First-principles data

CoAl (P213) by DFT-PBE -> average volume per atom 12 Å³/atom
hcp Co (P63/mmc), +2% uniaxial strain along [0001], other dimensions held by DFT-PBEsol -> mean nearest-neighbor separation 2.453 Å, minimum first-shell distance around Co 2.453 Å, maximum distance from Co to its first-shell neighbors 2.468 Å
ZrCS (C2/m), (001) plane strained biaxially by -2% by DFT-PBE -> density of states within about 0.2 eV of the Fermi energy 0.300 states/eV per atom, E(ε) − E(0) 7.896 meV atom⁻¹, mean in-plane stress σ_∥ (positive = tensile) -3.886 GPa
Sn3SiGe4 (P-43m), +1.6% (001) biaxial strain, out-of-plane dimension fixed by DFT-PBE -> density of states within about 0.2 eV of the Fermi energy 0.047 states/eV per atom, E(ε) − E(0) 4.753 meV atom⁻¹, mean in-plane stress σ_∥ (positive = tensile) 1.759 GPa
Al2GaInO6 (Cm), (100) plane strained biaxially by +3% by DFT-PBEsol (remark: doubtful) -> harmonic mean of the directional hole effective masses 3.123 m_0
Al8Te4Se3S (P3m1), (0001) plane strained biaxially by -1.2% by PBE+D3(BJ) -> average volume per atom 26 Å³/atom
Cu4SiCO6 (C2) by PW91 -> calculated band gap E_g 1.5 eV
VNb4Ta3C4 (P3m1) by MACE-MPA-0 (machine-learned potential) -> G_VRH 107.8 GPa, Young's modulus (Voigt–Reuss–Hill average) 284.4 GPa, single-crystal elastic constant C11 450.2 GPa, single-crystal elastic constant C12 171.6 GPa, single-crystal elastic constant C13 165.3 GPa, single-crystal elastic constant C33 459.2 GPa
6H-SiC (P63mc) by DFT-PBE -> harmonic mean of the directional hole effective masses 0.616 m_0; vs observed: hole mass 1 m_e (6H, p-type, Hall measurements)
SnGe (F-43m) by MACE-MPA-0 (machine-learned potential) -> average volume per atom 28 Å³/atom
half-Heusler PtYSb by GW (G₀W₀@PBE) -> calculated lowest direct band-gap energy E_dir 0.684 eV; vs observed: band gap 0.16 eV (high-temperature resistivity)
akimotoite (MgSiO3), +1% [0001] uniaxial strain by HSE06@PBE -> calculated lowest direct band-gap energy E_dir 8.056 eV; vs observed: unstrained MgSiO3 (enstatite, Pbca): band gap 8.8 eV (300 K, normal-incidence specular reflectance)
SnMg4GeSi2N8 (P1), +1.5% [100] uniaxial strain by DFT-PBE -> average volume per atom 12 Å³/atom
Ti2MoNbRu4 (Pmmm) by DFT-PBE -> maximum distance from Nb to its first-shell neighbors 3.252 Å
In2PAs (P3m1) by GFN1-xTB (tight binding) -> lowest optical-branch frequency at the BZ center (negative for an imaginary mode) 30.84 cm-1
SrTiO3 (R3m) by DFT-PBEsol -> calculated lowest direct band-gap energy E_dir 2.279 eV; vs observed: SrTiO3 (cubic perovskite): smallest direct gap 3.75 eV (Γ-Γ)
ZnMgO2 (P3m1), -1.5% [11-20] uniaxial strain by MACE-MPA-0 (machine-learned potential) -> E(ε) − E(0) 1.097 meV atom⁻¹, uniaxial normal stress (compression negative) -1.931 GPa
willemite-II Si3N4 by GFN1-xTB (tight binding) -> energy relative to the P31c phase 68.16 meV atom⁻¹
Ni4YLuSi4 (C2/m) by DFT-PBEsol -> density of states within about 0.2 eV of the Fermi energy 0.603 states/eV per atom
Cu2NiIr (Pmm2) by DFT-PBE -> density of states within about 0.2 eV of the Fermi energy 1.201 states/eV per atom, average Fermi velocity 2.414 10⁵ m/s, direction-averaged Drude plasma frequency 4.776 eV, direction-averaged ρλ 7.801 10⁻¹⁶ Ω m²
HfSi2N4 (R3m) by hybrid DFT (HSE06) -> calculated lowest direct band-gap energy E_dir 3.515 eV
MoWRe2Te8 (Pm), at 3 gigapascals by r2SCAN+rVV10 -> average volume per atom 24 Å³/atom
Mo3WS6Se2 (Pmm2) by r2SCAN+D3(BJ) -> a-axis lattice constant 3.201 Å, cell length b 12.55 Å, lattice parameter c 5.542 Å, calculated density 6.131 g/cm^3, mean nearest-neighbor separation 2.419 Å, minimum first-shell distance around Mo 2.391 Å
L10 ZnPd by DFT-PBEsol -> density of states within about 0.2 eV of the Fermi energy 0.215 states/eV per atom, average Fermi velocity 10.84 10⁵ m/s